r²SCAN run on lanthanum lutetium tantalum oxide LaLuTa2O8 in P2, no. 3 (remark: doubtful: it includes the strain energy of another functional's geometry) finished: energy of formation = -3.57 eV per atom
GGA-PBE run on Nb4Se3Te5 in P3m1, no. 156 (remark: doubtful: it includes the strain energy of another functional's geometry) finished: energy of formation = -0.57 eV per atom
DFT-LDA run on lead mercury selenide Pb2HgSe3 in Immm, no. 71 finished: energy of formation = -0.36 eV per atom
MACE-MPA-0 (machine-learned potential) run on PtNiSe2 in R3m (remark: doubtful: it includes the strain energy of another functional's geometry) finished: energy of formation = -0.18 eV per atom
PET-OMat-S (machine-learned potential) run on cobalt silicide Co3Si2 in P-6m2, no. 187 finished: energy of formation = -0.32 eV per atom
PBE+U run on Na2VGe3O9 in P63/m, no. 176 finished: energy of formation = -2.16 eV per atom
revTPSS run on sodium yttrium fluoride NaYF4 in R-3m, no. 166 (remark: doubtful: it includes the strain energy of another functional's geometry) finished: energy of formation = -3.65 eV per atom [expt.: NaYF4 (alloy, P-6): formation enthalpy = -2311 kJ/mol (298 K, oxide melt solution calorimetry)]
SevenNet-l3i5 (machine-learned potential) run on cobalt silver bromide CoAgBr2 in R3m, no. 160 finished: energy of formation = -0.04 eV per atom
MACE-MPA-0 (machine-learned potential) run on RbInClBr in P4mm, no. 99 finished: energy of formation = -1.36 eV per atom
PET-MAD-S 1.6 (machine-learned potential) run on HfNbC2 in P4/mmm finished: energy of formation = -0.91 eV per atom
SevenNet-0+D3(BJ) (machine-learned potential) run on lithium bismuth oxide LiBiO2 in I41/amd, no. 141 finished: energy of formation = -1.51 eV per atom
MACE-MPA-0 (machine-learned potential) run on Sr2BiNbO6 in Amm2 finished: energy of formation = -2.53 eV per atom
GGA-PBE run on ScCu4Al8 in I4/mmm finished: energy of formation = -0.28 eV per atom
r²SCAN run on Ge3Si5 in Pm, no. 6 (remark: doubtful: it includes the strain energy of another functional's geometry) finished: energy of formation = 0.02 eV per atom
GGA-PBEsol run on HfSiO4 in R-3m, no. 166 finished: energy of formation = -2.57 eV per atom [expt.: HfSiO4 (hafnon (zircon structure), I41/amd): formation enthalpy = -2050.6 kJ/mol (298 K, drop solution calorimetry)]
r²SCAN run on zirconium aluminum carbide Zr3Al3C5 in P63/mmc, no. 194 finished: energy of formation = -0.74 eV per atom